Simulation summary

r²SCAN+rVV10 run on Pb3SnGe4Te8 (Cm) finished: average volume per atom = 30.2 Å³ per atom
HSE06+D3 run on YInTeSe (R3m) finished: calculated minimum direct energy gap = 1.63 eV, mass per unit volume = 5.80 g/cm^3, energy relative to the most stable decomposition products = 87 meV/atom
r2SCAN meta-GGA run on tantalum vanadium carbide TaV2C3 (P-3m1) finished: formation energy = -0.55 eV per atom
HSE06 hybrid DFT run on trirutile MgTa2O6 finished: calculated minimum direct energy gap = 4.48 eV [experiment: band gap = 4.28 eV (absorption edge in optical transmission)]